First-principles data

With MACE-MPA-0 (machine-learned potential), we obtain for Sr2Cu2CdO2S2 in I4/mmm, tetragonal a volume per atom of 17.6 Å^3/atom.
Calculations on ScZr2HgN in P4/mmm, tetragonal with DFT-HSE06 yield a bulk modulus B_0 of 147 GPa.
With MS-PBEl, we obtain for Mg2GeSe4 in I-42m, tetragonal a volume per atom of 28.7 Å^3/atom.
Calculations on LaAgAlSi2 in I4mm with rVV10 yield a density of states within about 0.2 eV of the Fermi energy of 0.284 states/eV per atom.
Calculations on C11b Cr2Al in I4/mmm, tetragonal (+1.6% equibiaxial strain in (110), other strain components zero) with DFT-PBEsol yield a density of states within about 0.2 eV of the Fermi energy of 0.871 states/eV per atom, a Fermi-surface average of v_F of 2.682 10⁵ m/s, an energy relative to the unstrained structure of 8.802 meV per atom and a mean in-plane stress σ_∥ (positive = tensile) of 6.927 GPa.
With DFT-r2SCAN, we obtain for ordered Cd0.75Zn0.25S0.25Te0.75 in R3m, rhombohedral a minimum optical phonon frequency ω_min at the Γ point (imaginary modes negative) of 25.03 cm^-1.
Calculations on Cu4SiGeS6 in Cm (on the lattice of Cu4SiGeSe6) with DFT-PBEsol yield a minimum optical phonon frequency ω_min at the Γ point (imaginary modes negative) of 22.17 cm^-1.
Calculations on ZnCu4S4Te in I-4, tetragonal with DFT-PBEsol yield an elastic stiffness coefficient c33 of 96.21 GPa, an elastic stiffness coefficient c44 of 23.98 GPa, a ν (Hill average) of 0.422, a polycrystalline longitudinal sound velocity of 4.510 km/s, a speed of sound (shear waves, polycrystal) of 1.657 km/s and a θ_D from elastic constants of 211.4 K.
Calculations on zinc-blende ZnSe in F-43m (+1% uniaxial strain along [110], other dimensions held) with PET-OMat-S (machine-learned potential) yield an energy relative to the unstrained structure of 0.705 meV per atom and an axial stress under uniaxial loading (tensile positive) of 0.962 GPa.
With vdW-DF-cx, we obtain for MoIr2Si2 in P-3m1, trigonal a volume per atom of 14.8 Å^3/atom.
Calculations on LaSc2H3At6 in Cm, monoclinic with rVV10 yield a volume per atom of 28.1 Å^3/atom.
With SCAN, we obtain for TaTi2Ru3 in P4/mmm, tetragonal a density of states within about 0.2 eV of the Fermi energy of 0.626 states/eV per atom.
With r2SCAN+rVV10, we obtain for MoN2F4 in P-1 (+0.8% uniaxial strain along [100]) a magnetization M of 0.29 μB per atom.
With DFT (LDA), we obtain for PdCu2Sn2 in P-6m2 a formation energy from the elements of -0.07 eV per atom.
Calculations on In5Ga2P5As2 in R3m, rhombohedral (-1.5% isotropic strain within the (0001) plane) with DFT-HSE06 yield a lattice parameter along the a axis of 4.065 Å, a cell length c of 71.53 Å, a ρ of 4.955 g/cm^3, a mean nearest-neighbour (NN) spacing of 2.472 Å, a shortest As–neighbor distance in the first coordination shell of 2.482 Å and a longest As–X distance (X = first-shell neighbor) of 2.639 Å.
In the lab, unstrained Ba2ScSbO6 (Fm-3m) shows a band gap of 4.2 eV (powder, diffuse reflectance). With N12, we obtain for Ba2ScSbO6 in Fm-3m, cubic (+0.75% isotropic strain within the (001) plane) a computed lowest direct band-gap energy E_dir of 3.517 eV.
With DFT-r2SCAN, we obtain for BaCd2S3 in Immm, orthorhombic (remark: doubtful) a hole effective mass (harmonic mean over directions) of 0.601 mₑ.
Calculations on RbBaSb in F-43m, cubic with DFT-PBEsol yield a minimum optical phonon frequency ω_min at the Γ point (imaginary modes negative) of 78.97 cm^-1 and a double refraction (n_e − n_o) of 0.000.
With DFT-r2SCAN, we obtain for Ba2SrAs2O8 in R-3m, rhombohedral a ρ of 5.346 g/cm^3, a mean nearest-neighbour (NN) spacing of 1.890 Å, a lattice parameter along the a axis of 5.726 Å and a cell length c of 21.01 Å.
Calculations on Ba3Zn2O5 in Immm, orthorhombic with DFT-r2SCAN (remark: doubtful: two programs disagree under PBEsol) yield a CBM effective mass of 0.41 mₑ.
Calculations on Lu2Zr2O7 in C2/m with r2SCAN+rVV10 yield a CBM effective mass of 0.49 mₑ.
Calculations on KMgBiCl6 in P312, trigonal with DFT-PBEsol yield a computed band gap of 3.90 eV.
With DFT-PBEsol, we obtain for H2MgO2 in Cm, monoclinic a maximum phonon frequency at Γ (simulation cell) of 3670 cm^-1.
Calculations on HfGaAs in P4/nmm, tetragonal with DFT-r2SCAN yield a ρ_ph(300 K) in the ab plane of 33.87 micro-ohm cm, a phonon contribution to the c-axis resistivity at 300 K of 47.73 micro-ohm cm, a λ_e-ph of 1.187 and a 300 K electron mean free path of 3.182 nm.